Cd$_{2}$KBO$_{3}$BrCl in R3, No. 146 by hybrid DFT (HSE06) (remark: without LO-TO splitting) => top zone-centre optical mode 1264 cm^-1
AlNi$_{2}$Zr in P6$_{3}$/mmc, No. 194 by MACE-MPA-0 (machine-learned potential) => arithmetic mean of the Voigt and Reuss shear moduli 70.18 GPa, polycrystalline Young's modulus (Hill) 182.2 GPa, elastic constant C$_{11}$ 246.6 GPa, elastic constant C$_{12}$ 107.2 GPa, elastic constant C$_{13}$ 96.10 GPa, elastic constant C$_{33}$ 262.6 GPa
Sc$_{2}$GeTe in P6$_{3}$/mmc, No. 194 by DFT (PBEsol) => lowest ω$_{opt}$(Γ) (< 0 if imaginary) 79.17 cm^-1, ρ$_{ab}$ (phonon-limited, 300 K) 18.95 μΩ-cm, phonon-induced electrical resistivity in the c direction at 300 K 30.43 μΩ-cm, λ$_{e}$-ph 0.131, conduction-electron mean free path at 300 K 17.75 nm
ordered VGe$_{0.75}$Sn$_{0.25}$ in R3m, No. 160 by HSE12 => theoretical bandgap 0.00 eV
MoW$_{2}$Ta$_{2}$N$_{5}$ in P3m1, No. 156, +1.6% uniaxial deformation along [0001] by DFT (PBEsol) => electronic density of states near the Fermi level (within about 0.2 eV) 0.415 states/eV per atom, strain energy 4.676 meV/atom, σ (uniaxial, tension positive) 9.527 GPa
Sr$_{4}$LiB$_{3}$N$_{6}$ in Im$\bar{3}$m, No. 229 by DFT (r2SCAN) => average volume per atom 14.8 Å3/atom; vs measured: volume = 14.80 Å³/atom (diffraction)
PdRb$_{2}$S$_{2}$ in Immm, No. 71 by PET-OMat-S+D3(BJ) (machine-learned potential) => average volume per atom 25.8 Å3/atom
K2NiF4-type dibarium stannate, ε = +2% along [110], all other strain components zero by DFT (r2SCAN) (remark: without LO-TO splitting) => top zone-centre optical mode 573 cm^-1